Relaxed structures from a DFT study of Nb on Cd's site in CdTe (F-43m)

They can include metastable forms and reference structures, such as a clean host or a free molecule. Learned potentials proposed many of the starting structures, and made any amorphous part.

A periodic cell (Cd26NbTe27, charge +3), relaxed in r2SCAN+rVV10:
54
Lattice="9.7754 0 -9.7754 0 9.7754 -9.7754 9.7754 9.7754 0" pbc="T T T"
Te 11.256 11.272 -18.076
Te 17.986 18.001 -17.985
Te 14.672 14.666 -17.896
Te 14.665 11.45 -14.661
Te 11.434 14.665 -14.657
Te 17.898 14.664 -14.666
Te 14.664 17.904 -14.665
Te 11.399 8.157 -14.634
Te 8.165 11.379 -14.634
Cd 6.532 6.543 -13.017
Cd 9.781 9.773 -12.983
Cd 13.009 13.024 -13.001
Te 11.388 4.912 -11.388
Te 8.142 8.141 -11.407
Te 14.638 8.156 -11.396
Te 4.916 11.381 -11.381
Te 11.4 11.4 -11.401
Te 8.163 14.631 -11.39
Te 14.655 14.668 -11.425
Te 18.051 11.295 -11.268
Te 11.35 18.004 -11.336
Cd 9.775 6.573 -9.776
Cd 6.566 9.773 -9.769
Cd 12.984 9.771 -9.781
Cd 9.775 12.994 -9.772
Nb 9.764 19.482 -9.787
Cd 6.431 3.345 -9.674
Cd 3.32 6.468 -9.678
Te 8.159 4.912 -8.166
Te 14.631 11.379 -8.169
Te 11.386 14.634 -8.161
Te 11.404 8.14 -8.145
Te 4.915 8.159 -8.15
Te 8.149 11.398 -8.146
Cd 9.768 9.769 -6.562
Cd 3.262 3.272 -6.514
Cd 6.503 6.509 -6.495
Cd 13.021 6.546 -6.533
Cd 6.549 13.025 -6.542
Cd 6.445 0.103 -6.447
Cd 9.662 3.36 -6.422
Cd 0.09 6.466 -6.45
Cd 3.334 9.698 -6.439
Te 4.887 4.865 -4.889
Te 8.155 8.152 -4.908
Te 11.383 11.38 -4.92
Cd 3.336 0.109 -3.335
Cd 0.105 3.347 -3.342
Cd 6.514 3.27 -3.26
Cd 3.281 6.508 -3.272
Cd 9.696 6.466 -3.312
Cd 6.449 9.698 -3.327
Cd 3.347 3.354 -0.103
Cd 6.462 6.468 -0.089

A periodic cell (Cd26NbTe27, charge -1), relaxed in r2SCAN+rVV10 with forces of up to 0.15 eV/Å left:
54
Lattice="9.7754 0 -9.7754 0 9.7754 -9.7754 9.7754 9.7754 0" pbc="T T T"
Cd 12.99 13.004 -19.515
Cd 16.298 16.302 -19.521
Nb 19.524 19.524 -19.518
Te 11.342 11.32 -17.953
Te 17.964 17.947 -17.965
Te 14.648 14.642 -17.923
Cd 13.038 9.787 -16.286
Cd 9.782 13.013 -16.314
Cd 16.296 13.051 -16.29
Cd 13.043 16.288 -16.279
Cd 19.515 16.308 -16.286
Cd 16.294 19.506 -16.3
Te 11.401 8.139 -14.653
Te 8.127 11.392 -14.665
Te 14.665 11.42 -14.652
Te 11.4 14.641 -14.671
Te 17.921 14.643 -14.641
Te 14.641 17.929 -14.642
Cd 13.028 6.515 -13.026
Cd 9.768 9.788 -13.034
Cd 6.516 13.033 -13.021
Cd 19.515 12.992 -12.994
Cd 13.031 13.051 -13.021
Cd 9.822 16.305 -13.013
Cd 16.277 16.288 -13.035
Cd 12.988 19.509 -12.98
Te 11.398 4.872 -11.406
Te 8.138 8.137 -11.405
Te 14.653 8.135 -11.4
Te 4.874 11.398 -11.402
Te 11.394 11.402 -11.393
Te 8.141 14.664 -11.405
Te 14.657 14.656 -11.389
Te 17.963 11.307 -11.341
Te 11.301 17.974 -11.312
Cd 9.77 6.511 -9.771
Cd 6.506 9.783 -9.772
Cd 13.036 9.785 -9.764
Cd 16.31 13.003 -9.812
Cd 9.772 13.068 -9.76
Cd 13.003 16.326 -9.809
Te 8.13 4.874 -8.148
Te 4.886 8.133 -8.142
Te 11.403 8.132 -8.14
Te 8.147 11.397 -8.143
Te 14.662 11.397 -8.134
Te 11.403 14.672 -8.131
Cd 6.52 6.521 -6.514
Cd 9.779 9.781 -6.5
Cd 13.026 13.037 -6.515
Te 4.885 4.878 -4.884
Te 8.151 8.126 -4.885
Te 11.409 11.396 -4.875
Cd 6.522 9.775 -3.256

A periodic cell (Cd26NbTe27, charge -1, net moment 2 μB), relaxed in r2SCAN+rVV10 with forces of up to 0.12 eV/Å left:
54
Lattice="9.7754 0 -9.7754 0 9.7754 -9.7754 9.7754 9.7754 0" pbc="T T T"
Te 18 17.986 -18.019
Te 14.667 14.671 -17.915
Te 11.487 11.374 -17.828
Cd 9.757 6.547 -16.302
Cd 9.776 13.038 -16.266
Cd 16.295 13.049 -16.292
Cd 16.319 19.534 -16.322
Te 8.138 11.388 -14.66
Te 14.661 11.439 -14.663
Te 11.417 14.664 -14.664
Te 17.919 14.668 -14.661
Te 14.663 17.935 -14.662
Te 11.397 8.127 -14.645
Cd 6.512 6.526 -13.034
Cd 13.022 6.5 -13.018
Cd 9.781 9.787 -13.024
Cd 13.034 13.048 -13.025
Cd 13.006 19.536 -13.003
Te 17.873 11.319 -11.467
Te 11.392 4.848 -11.396
Te 8.147 8.14 -11.402
Te 14.647 8.128 -11.403
Te 4.888 11.39 -11.404
Te 11.401 11.41 -11.399
Te 8.144 14.663 -11.411
Te 14.66 14.67 -11.402
Te 11.301 17.983 -11.333
Nb 9.803 0.178 -9.751
Cd 9.775 6.514 -9.773
Cd 16.301 6.534 -9.769
Cd 6.526 9.784 -9.765
Cd 13.028 9.78 -9.78
Cd 3.278 13.034 -9.761
Cd 16.289 13.009 -9.804
Cd 9.777 13.061 -9.77
Cd 13.014 16.326 -9.791
Te 8.149 4.845 -8.164
Te 4.9 8.127 -8.152
Te 11.4 8.139 -8.148
Te 8.149 11.409 -8.146
Te 14.661 11.392 -8.147
Te 11.407 14.673 -8.139
Cd 3.262 3.267 -6.517
Cd 6.529 6.498 -6.533
Cd 13.039 6.528 -6.514
Cd 9.77 9.781 -6.518
Cd 3.329 9.725 -6.441
Te 4.887 4.882 -4.887
Te 8.147 8.122 -4.907
Te 11.41 11.392 -4.892
Cd 6.516 3.263 -3.255
Cd 9.786 6.526 -3.262
Cd 6.451 9.73 -3.329
Cd 9.761 13.018 -3.268

A periodic cell (Cd26NbTe27, charge -3), relaxed in r2SCAN+rVV10 with forces of up to 0.11 eV/Å left:
54
Lattice="9.7754 0 -9.7754 0 9.7754 -9.7754 9.7754 9.7754 0" pbc="T T T"
Te 18.108 18.029 -18.152
Te 11.402 11.373 -17.911
Te 14.664 14.678 -17.914
Cd 19.472 16.32 -16.386
Cd 16.398 19.379 -16.405
Cd 9.801 13.021 -16.264
Cd 16.285 13.043 -16.288
Cd 13.072 16.321 -16.258
Te 11.364 8.105 -14.686
Te 8.108 11.37 -14.701
Te 14.649 11.409 -14.677
Te 11.418 14.678 -14.663
Te 17.909 14.684 -14.676
Te 14.662 18.002 -14.661
Cd 9.763 9.789 -13.064
Cd 16.252 16.315 -13.069
Cd 13.005 6.515 -13.031
Cd 13.039 13.042 -13.04
Cd 9.811 16.299 -12.987
Cd 12.91 19.375 -12.927
Te 11.391 4.842 -11.409
Te 8.139 8.134 -11.41
Te 14.662 8.103 -11.397
Te 17.907 11.343 -11.427
Te 4.838 11.368 -11.438
Te 11.402 11.385 -11.407
Te 8.117 14.623 -11.43
Te 14.646 14.685 -11.41
Te 11.152 18.029 -11.223
Cd 12.928 16.327 -9.862
Nb 9.766 0.196 -9.776
Cd 9.777 6.502 -9.774
Cd 6.485 9.791 -9.789
Cd 13.067 9.785 -9.77
Cd 16.272 13.007 -9.837
Cd 9.774 13.056 -9.777
Cd 3.277 13.016 -9.738
Cd 6.574 16.305 -9.729
Te 8.14 4.843 -8.161
Te 4.857 8.108 -8.191
Te 11.406 8.138 -8.146
Te 8.142 11.387 -8.15
Te 14.703 11.375 -8.128
Te 11.42 14.635 -8.132
Cd 6.513 6.517 -6.554
Cd 3.267 9.743 -6.505
Cd 9.783 9.788 -6.489
Cd 13.042 12.993 -6.516
Te 4.879 4.882 -4.897
Te 8.152 8.104 -4.9
Te 11.428 11.376 -4.856
Cd 6.492 3.221 -3.273
Cd 6.483 9.739 -3.298
Cd 9.722 13.009 -3.286

A periodic cell (Cd26NbTe27, charge -2, net moment 1 μB), relaxed in r2SCAN+rVV10 with forces of up to 0.11 eV/Å left:
54
Lattice="9.7754 0 -9.7754 0 9.7754 -9.7754 9.7754 9.7754 0" pbc="T T T"
Cd 16.353 16.308 -19.49
Te 18.117 18.02 -18.118
Te 14.657 14.68 -17.903
Te 11.478 11.403 -17.807
Cd 19.511 16.321 -16.35
Cd 16.392 19.417 -16.384
Cd 16.281 13.048 -16.281
Cd 13.063 16.323 -16.253
Cd 9.785 13.043 -16.214
Te 8.122 11.364 -14.669
Te 14.655 11.417 -14.658
Te 17.905 14.691 -14.668
Te 14.663 17.992 -14.653
Te 11.389 8.092 -14.645
Te 11.425 14.692 -14.636
Cd 13.023 6.484 -13
Cd 9.772 9.77 -13.035
Cd 6.514 13.009 -13.025
Cd 13.038 13.044 -13.02
Cd 9.796 16.32 -12.978
Cd 16.258 16.319 -13.048
Cd 12.919 19.419 -12.937
Te 17.878 11.356 -11.483
Te 11.399 4.815 -11.39
Te 8.15 8.119 -11.39
Te 14.665 8.1 -11.379
Te 4.866 11.358 -11.424
Te 11.403 11.385 -11.397
Te 8.134 14.645 -11.408
Te 14.664 14.674 -11.398
Te 11.18 18.028 -11.212
Cd 9.776 6.474 -9.768
Cd 6.504 9.772 -9.768
Cd 13.043 9.766 -9.766
Cd 9.77 13.04 -9.772
Cd 16.266 12.981 -9.806
Cd 12.948 16.317 -9.841
Nb 9.791 0.278 -9.745
Cd 3.305 13.002 -9.744
Te 8.144 4.814 -8.154
Te 4.872 8.094 -8.174
Te 11.395 8.117 -8.144
Te 8.135 11.393 -8.14
Te 14.675 11.364 -8.122
Te 11.404 14.647 -8.139
Cd 6.519 6.484 -6.545
Cd 3.314 9.704 -6.454
Cd 9.772 9.772 -6.507
Cd 13.033 13.017 -6.518
Te 4.884 4.864 -4.883
Te 8.145 8.098 -4.905
Te 11.418 11.372 -4.879
Cd 6.462 9.715 -3.309
Cd 9.757 13.027 -3.31

A periodic cell (Cd26NbTe27, net moment 3 μB), relaxed in r2SCAN+rVV10 with forces of up to 0.12 eV/Å left:
54
Lattice="9.7754 0 -9.7754 0 9.7754 -9.7754 9.7754 9.7754 0" pbc="T T T"
Te 17.985 17.97 -18.002
Te 14.669 14.671 -17.917
Te 11.487 11.371 -17.834
Cd 9.77 6.547 -16.302
Cd 9.784 13.039 -16.269
Cd 16.303 13.053 -16.297
Cd 16.315 19.537 -16.314
Te 8.142 11.392 -14.663
Te 14.663 11.445 -14.663
Te 11.412 14.669 -14.659
Te 17.922 14.671 -14.665
Te 14.664 17.93 -14.661
Te 11.404 8.127 -14.644
Cd 6.514 6.527 -13.033
Cd 13.024 6.495 -13.017
Cd 9.778 9.786 -13.027
Cd 13.029 13.052 -13.021
Cd 13.01 19.538 -13.012
Te 17.864 11.33 -11.469
Te 11.392 4.853 -11.394
Te 8.146 8.141 -11.403
Te 14.649 8.128 -11.407
Te 4.883 11.391 -11.405
Te 11.402 11.404 -11.401
Te 8.142 14.658 -11.409
Te 14.659 14.671 -11.399
Te 11.321 17.967 -11.347
Nb 9.797 0.15 -9.758
Cd 3.24 6.545 -9.779
Cd 9.777 6.524 -9.772
Cd 16.3 6.534 -9.775
Cd 6.521 9.785 -9.77
Cd 13.033 9.782 -9.778
Cd 3.278 13.038 -9.762
Cd 16.29 13.022 -9.796
Cd 9.776 13.051 -9.774
Te 8.155 4.852 -8.159
Te 4.899 8.128 -8.147
Te 11.404 8.141 -8.146
Te 8.147 11.405 -8.148
Te 14.664 11.394 -8.148
Te 11.403 14.663 -8.143
Cd 3.261 3.264 -6.517
Cd 6.527 6.494 -6.532
Cd 13.039 6.53 -6.513
Cd 9.772 9.783 -6.518
Cd 3.328 9.73 -6.442
Te 4.887 4.881 -4.888
Te 8.141 8.125 -4.908
Te 11.405 11.394 -4.89
Cd 6.514 3.261 -3.257
Cd 9.773 6.531 -3.258
Cd 6.453 9.735 -3.326
Cd 9.761 13.026 -3.267

A periodic cell (Cd26NbTe27, charge +2, net moment 1 μB), relaxed in r2SCAN+rVV10 with forces of up to 0.11 eV/Å left:
54
Lattice="9.7754 0 -9.7754 0 9.7754 -9.7754 9.7754 9.7754 0" pbc="T T T"
Te 11.322 11.315 -18.03
Te 17.931 17.971 -17.982
Te 14.654 14.651 -17.914
Te 14.66 11.428 -14.663
Te 11.434 14.663 -14.654
Te 17.895 14.662 -14.669
Te 14.664 17.914 -14.665
Te 11.401 8.153 -14.649
Te 8.169 11.388 -14.644
Cd 6.52 6.539 -13.018
Cd 9.784 9.773 -12.996
Cd 13.027 13.027 -13.005
Te 11.392 4.902 -11.396
Te 8.141 8.14 -11.406
Te 14.649 8.151 -11.406
Te 4.909 11.397 -11.396
Te 11.405 11.399 -11.4
Te 8.16 14.647 -11.398
Te 14.671 14.653 -11.409
Te 17.997 11.325 -11.307
Te 11.406 17.979 -11.339
Cd 9.775 6.559 -9.774
Cd 6.542 9.776 -9.77
Cd 13.01 9.775 -9.777
Cd 9.774 13.011 -9.774
Nb 9.769 19.492 -9.78
Cd 6.483 3.3 -9.71
Cd 3.309 6.479 -9.709
Te 8.157 4.901 -8.154
Te 14.64 11.396 -8.155
Te 11.388 14.647 -8.154
Te 11.407 8.14 -8.145
Te 4.901 8.152 -8.143
Te 8.144 11.398 -8.149
Cd 6.474 0.08 -6.471
Cd 3.251 3.273 -6.507
Cd 0.06 6.486 -6.469
Cd 6.509 6.513 -6.501
Cd 13.033 6.54 -6.53
Cd 3.292 9.74 -6.479
Cd 9.765 9.77 -6.55
Cd 6.527 13.027 -6.539
Cd 9.704 3.334 -6.448
Te 4.887 4.872 -4.888
Te 8.15 8.148 -4.895
Te 11.38 11.386 -4.909
Cd 3.308 0.081 -3.307
Cd 0.074 3.329 -3.32
Cd 6.525 3.273 -3.266
Cd 3.271 6.513 -3.269
Cd 9.727 6.49 -3.294
Cd 6.483 9.741 -3.295
Cd 3.293 3.301 -0.063
Cd 6.47 6.478 -0.059

A periodic cell (Cd63NbTe64, net moment 3 μB), relaxed in r2SCAN+rVV10:
128
Lattice="-13.0339 0 13.0339 0 13.0339 13.0339 -13.0339 13.0339 0" pbc="T T T"
Cd -3.249 6.492 3.244
Cd -13.044 9.81 3.236
Cd -6.511 9.762 3.255
Cd -9.697 12.987 3.34
Cd -13.02 16.281 3.272
Te -4.887 4.877 4.886
Te -8.147 8.139 4.887
Te -11.405 11.39 4.901
Te -14.662 14.648 4.884
Cd -6.519 6.511 6.515
Cd -16.292 9.778 6.515
Cd -9.776 9.761 6.527
Cd -3.262 9.758 6.503
Cd -13.032 13.035 6.521
Cd -6.516 13.019 6.518
Cd -16.292 16.286 6.515
Cd -9.774 16.296 6.529
Cd -13.034 19.554 6.522
Te -8.148 4.877 8.147
Te -4.89 8.136 8.145
Te -14.662 11.399 8.148
Te -8.147 11.393 8.147
Te -17.922 14.655 8.148
Te -11.403 14.658 8.149
Te -14.663 17.913 8.145
Te -11.407 8.128 8.155
Cd -3.332 12.992 9.699
Cd -9.788 6.493 9.787
Cd -19.557 9.78 9.78
Cd -13.034 9.773 9.777
Cd -6.527 9.761 9.775
Cd -16.292 13.033 9.778
Cd -9.775 13.031 9.775
Cd -19.555 16.286 9.778
Cd -13.034 16.291 9.778
Cd -6.527 16.295 9.774
Cd -16.292 19.549 9.777
Cd -9.783 19.559 9.782
Te -11.417 4.845 11.415
Te -14.661 8.137 11.407
Te -8.156 8.127 11.406
Te -17.922 11.4 11.408
Te -11.405 11.399 11.405
Te -4.901 11.389 11.401
Te -21.186 14.648 11.407
Te -14.663 14.657 11.406
Te -8.148 14.658 11.404
Te -17.924 17.913 11.406
Te -11.409 17.919 11.407
Te -14.664 21.181 11.404
Cd -13.034 6.507 13.034
Cd -16.292 9.773 13.035
Cd -9.777 9.773 13.033
Cd -3.24 9.8 13.035
Cd -19.551 13.035 13.038
Cd -13.035 13.032 13.034
Cd -6.518 13.034 13.03
Cd -16.292 16.291 13.035
Cd -9.779 16.292 13.031
Cd -3.259 16.265 13.009
Cd -19.544 19.555 13.036
Cd -13.034 19.561 13.035
Cd -6.524 19.553 13.028
Nb -13.01 0.173 13.056
Cd -22.798 16.28 13.051
Te -14.654 4.844 14.65
Te -14.576 24.512 14.566
Te -17.914 8.129 14.66
Te -11.406 8.137 14.662
Te -21.173 11.39 14.661
Te -14.663 11.399 14.663
Te -8.148 11.4 14.66
Te -24.357 14.613 14.748
Te -4.883 14.648 14.659
Te -17.92 14.658 14.665
Te -11.406 14.658 14.661
Te -21.176 17.919 14.667
Te -14.663 17.918 14.659
Te -8.147 17.914 14.662
Te -17.909 21.192 14.656
Te -11.409 21.188 14.665
Cd -9.773 6.521 16.295
Cd -13.035 9.772 16.291
Cd -6.513 9.781 16.288
Cd -16.294 13.031 16.292
Cd -9.777 13.033 16.29
Cd -19.54 16.296 16.295
Cd -13.037 16.292 16.289
Cd -6.515 16.287 16.287
Cd -16.287 19.56 16.286
Cd -9.78 19.553 16.287
Cd -16.262 26.048 16.259
Te -14.663 8.125 17.909
Te -17.923 11.393 17.918
Te -11.407 11.4 17.919
Te -14.666 14.658 17.918
Te -8.146 14.656 17.92
Te -24.435 17.919 17.926
Te -17.916 17.932 17.917
Te -11.406 17.914 17.92
Te -21.177 21.186 17.921
Te -14.659 21.193 17.908
Te -17.907 24.444 17.907
Te -21.15 14.68 17.953
Cd -13.038 13.034 19.547
Cd -16.294 16.296 19.541
Cd -13.039 19.554 19.544
Cd -9.779 9.779 19.552
Cd -6.517 13.03 19.55
Cd -9.779 16.288 19.551
Cd -19.55 19.557 19.552
Te -14.667 11.389 21.162
Te -11.407 14.648 21.182
Te -17.95 14.679 21.152
Te -21.184 17.932 21.187
Te -14.666 17.914 21.181
Te -24.446 21.189 21.19
Te -17.925 21.185 21.183
Te -21.195 24.444 21.193
Cd -13.035 9.798 22.822
Cd -13.055 16.268 22.804
Cd -16.295 19.553 22.807
Cd -22.843 26.048 22.839
Te -14.717 14.579 24.379
Te -17.92 17.913 24.436
Te -21.195 21.192 24.445
Te -24.539 24.51 24.52
Cd -22.84 22.841 26.059

A periodic cell (Cd63NbTe64, charge +3), relaxed in r2SCAN+rVV10:
128
Lattice="-13.0339 0 13.0339 0 13.0339 13.0339 -13.0339 13.0339 0" pbc="T T T"
Cd -6.517 6.522 0.008
Nb -13.032 13.034 0.002
Cd -3.347 3.345 0.099
Cd -9.7 9.705 0.092
Cd -3.335 0.095 3.336
Cd -6.538 3.276 3.273
Cd -9.76 6.499 3.275
Cd -3.276 6.54 3.276
Cd -12.944 9.704 3.336
Cd -6.498 9.761 3.28
Cd -9.692 12.949 3.344
Cd -0.103 3.353 3.353
Te -4.882 4.881 4.885
Te -8.145 8.144 4.889
Te -11.416 11.421 4.916
Te -14.646 14.646 4.92
Cd -6.514 0.012 6.517
Cd -9.761 3.275 6.495
Cd -3.271 3.274 6.54
Cd -13.027 6.522 6.517
Cd -6.515 6.51 6.519
Cd -0.003 6.524 6.522
Cd -16.287 9.786 6.543
Cd -9.755 9.761 6.537
Cd -3.277 9.76 6.5
Cd -6.517 13.037 6.518
Cd -9.78 16.294 6.548
Cd -13.026 13.034 6.59
Te -4.885 8.144 8.149
Te -8.146 11.42 8.148
Te -14.649 17.922 8.149
Te -8.149 4.88 8.152
Te -11.414 8.152 8.15
Te -14.666 11.404 8.164
Te -17.917 14.653 8.152
Te -11.398 14.672 8.166
Cd -9.692 0.098 9.696
Cd -12.933 3.348 9.687
Cd -0.086 9.705 9.704
Cd -3.341 12.947 9.693
Cd -6.495 3.275 9.764
Cd -16.288 6.548 9.78
Cd -9.757 6.539 9.759
Cd -3.271 6.498 9.762
Cd -19.528 9.787 9.784
Cd -13.023 9.789 9.786
Cd -6.534 9.761 9.757
Cd -16.281 13.046 9.788
Cd -9.784 13.026 9.786
Cd -13.043 16.287 9.788
Cd -6.545 16.293 9.782
Cd -9.781 19.534 9.786
Te -11.42 4.92 11.422
Te -14.668 8.167 11.4
Te -8.146 8.151 11.416
Te -17.904 11.404 11.403
Te -11.408 11.411 11.411
Te -4.914 11.421 11.418
Te -21.147 14.647 11.426
Te -14.657 14.662 11.412
Te -8.164 14.671 11.4
Te -17.918 17.922 11.419
Te -11.401 17.91 11.402
Te -14.647 21.155 11.419
Cd -9.685 3.349 12.937
Cd -3.331 9.704 12.945
Cd -6.513 6.523 13.03
Cd -13.034 6.594 13.034
Cd -16.282 9.79 13.045
Cd -9.783 9.787 13.025
Cd -19.477 13.034 13.043
Cd -13.034 13.036 13.035
Cd -6.588 13.033 13.028
Cd -16.281 16.287 13.026
Cd -9.787 16.285 13.044
Cd -13.032 19.489 13.036
Te -14.648 4.921 14.647
Te -24.542 14.562 14.562
Te -4.919 14.647 14.647
Te -14.564 24.534 14.569
Te -17.919 8.153 14.654
Te -11.399 8.166 14.669
Te -21.152 11.422 14.654
Te -14.657 11.411 14.661
Te -8.161 11.403 14.668
Te -17.902 14.672 14.672
Te -11.409 14.659 14.66
Te -21.184 17.921 14.687
Te -14.666 17.91 14.668
Te -8.148 17.921 14.65
Te -17.912 21.192 14.683
Te -11.418 21.156 14.651
Cd -9.778 6.55 16.289
Cd -13.043 9.787 16.286
Cd -6.539 9.786 16.287
Cd -16.282 13.025 16.285
Cd -9.785 13.044 16.283
Cd -19.521 16.294 16.289
Cd -13.025 16.285 16.282
Cd -16.282 19.533 16.286
Te -14.652 8.151 17.922
Te -17.921 11.419 17.923
Te -11.401 11.403 17.907
Te -21.185 14.692 17.918
Te -14.668 14.671 17.906
Te -8.148 14.652 17.918
Te -24.416 17.922 17.918
Te -17.922 17.933 17.924
Te -11.418 17.921 17.92
Te -21.173 21.183 17.927
Te -14.681 21.192 17.918
Te -17.915 24.424 17.916
Cd -9.779 9.786 19.527
Cd -13.04 13.033 19.481
Cd -16.286 16.293 19.523
Cd -19.55 19.555 19.552
Te -11.421 14.647 21.15
Te -14.65 11.42 21.154
Te -17.916 14.691 21.186
Te -21.177 17.933 21.18
Te -14.684 17.92 21.187
Te -24.417 21.193 21.19
Te -17.927 21.184 21.179
Te -21.184 24.425 21.185
Te -17.915 17.92 24.419
Te -21.185 21.192 24.424
Te -14.559 14.562 24.541
Te -24.532 24.537 24.536

A periodic cell (Cd63NbTe64, charge +1, net moment 2 μB), relaxed in r2SCAN+rVV10:
128
Lattice="-13.0339 0 13.0339 0 13.0339 13.0339 -13.0339 13.0339 0" pbc="T T T"
Cd -3.273 3.277 0.033
Cd -6.515 6.517 0.004
Cd -9.751 9.755 0.033
Cd -3.282 0.035 3.281
Cd -6.527 3.268 3.264
Cd -0.034 3.277 3.272
Cd -9.772 6.512 3.265
Cd -3.268 6.528 3.267
Cd -13.004 9.755 3.286
Cd -6.513 9.773 3.269
Cd -9.759 13.012 3.276
Te -4.889 4.886 4.888
Te -8.148 8.145 4.888
Te -11.407 11.412 4.899
Te -14.661 14.662 4.9
Cd -6.516 0.005 6.517
Cd -9.77 3.268 6.509
Cd -3.265 3.268 6.526
Cd -13.032 6.517 6.521
Cd -6.517 6.518 6.518
Cd -0.001 6.515 6.514
Cd -16.292 9.778 6.527
Cd -9.768 9.773 6.522
Cd -3.265 9.769 6.514
Cd -13.034 13.037 6.541
Cd -6.517 13.032 6.517
Cd -9.778 16.293 6.524
Te -8.146 4.886 8.146
Te -4.887 8.143 8.149
Te -11.409 8.151 8.145
Te -8.147 11.411 8.147
Te -17.921 14.661 8.147
Te -14.657 17.923 8.147
Te -14.666 11.404 8.153
Te -11.403 14.668 8.153
Cd -0.028 9.753 9.749
Cd -9.751 0.035 9.753
Cd -13.001 3.278 9.761
Cd -6.507 3.269 9.77
Cd -16.29 6.523 9.779
Cd -9.766 6.528 9.766
Cd -3.262 6.511 9.771
Cd -19.542 9.777 9.778
Cd -13.031 9.78 9.778
Cd -6.522 9.771 9.768
Cd -16.291 13.039 9.78
Cd -9.779 13.033 9.779
Cd -3.275 13.009 9.758
Cd -13.038 16.292 9.78
Cd -6.522 16.292 9.779
Cd -9.775 19.543 9.778
Te -11.408 4.906 11.407
Te -8.146 8.149 11.409
Te -14.666 8.154 11.402
Te -17.916 11.403 11.404
Te -11.408 11.407 11.407
Te -4.899 11.41 11.406
Te -21.167 14.663 11.408
Te -14.663 14.663 11.407
Te -8.153 14.667 11.403
Te -17.92 17.924 11.411
Te -11.404 17.918 11.404
Te -14.659 21.171 11.407
Cd -9.761 3.278 13
Cd -13.034 6.547 13.034
Cd -6.521 6.516 13.031
Cd -16.291 9.78 13.038
Cd -9.779 9.78 13.031
Cd -3.284 9.754 13.003
Cd -19.528 13.036 13.036
Cd -13.035 13.036 13.034
Cd -6.54 13.036 13.034
Cd -16.29 16.292 13.032
Cd -9.78 16.291 13.038
Cd -13.034 19.532 13.035
Nb -13.036 26.05 13.032
Te -24.483 14.619 14.618
Te -14.63 24.47 14.632
Te -14.661 4.905 14.66
Te -17.924 8.152 14.66
Te -11.401 8.154 14.667
Te -21.169 11.411 14.663
Te -14.661 11.406 14.662
Te -8.153 11.403 14.665
Te -17.916 14.667 14.667
Te -11.406 14.661 14.663
Te -4.901 14.662 14.661
Te -21.187 17.915 14.666
Te -14.665 17.918 14.666
Te -8.15 17.924 14.659
Te -17.92 21.182 14.668
Te -11.408 21.171 14.662
Cd -9.777 6.523 16.291
Cd -13.037 9.78 16.29
Cd -6.525 9.778 16.291
Cd -16.289 13.032 16.29
Cd -9.778 13.037 16.29
Cd -19.545 16.293 16.291
Cd -13.031 16.291 16.29
Cd -16.291 19.545 16.292
Te -14.658 8.148 17.923
Te -17.919 11.409 17.924
Te -11.402 11.403 17.916
Te -21.184 14.668 17.919
Te -14.666 14.667 17.916
Te -8.147 14.66 17.922
Te -24.436 17.914 17.914
Te -17.921 17.921 17.924
Te -11.412 17.923 17.922
Te -21.177 21.175 17.923
Te -14.669 21.182 17.922
Te -17.918 24.434 17.918
Cd -9.775 9.777 19.542
Cd -13.034 13.036 19.528
Cd -16.29 16.292 19.546
Cd -19.55 19.549 19.552
Te -14.66 11.409 21.169
Te -17.918 14.666 21.184
Te -11.408 14.662 21.168
Te -21.178 17.921 21.181
Te -14.665 17.916 21.189
Te -24.431 21.18 21.181
Te -17.922 21.175 21.18
Te -21.183 24.434 21.184
Te -17.915 17.916 24.437
Te -21.182 21.183 24.435
Te -14.62 14.62 24.481
Te -24.47 24.47 24.472
